First-principles data

BEEF-vdW run on ordered Si0.5Ge0.5 in Fmmm finished: volume = 23 Å³ per atom
r2SCAN run on Ag1 Co3 Ni2 in P4/mmm finished: volume = 12 Å³ per atom
r2SCAN run on NbAs in P4/nmm finished: volume = 17 Å³ per atom [measured: NbAs (I41md): volume = 17.39 Å³/atom (diffraction)]
LDA+SOC run on Cl4 Pb1 in C2/c, pressure: 1.5 GPa finished: volume = 25 Å³ per atom [measured: Cl4 Pb1 (C2/c) at ambient pressure: volume = 30.40 Å³/atom (150 K, diffraction)]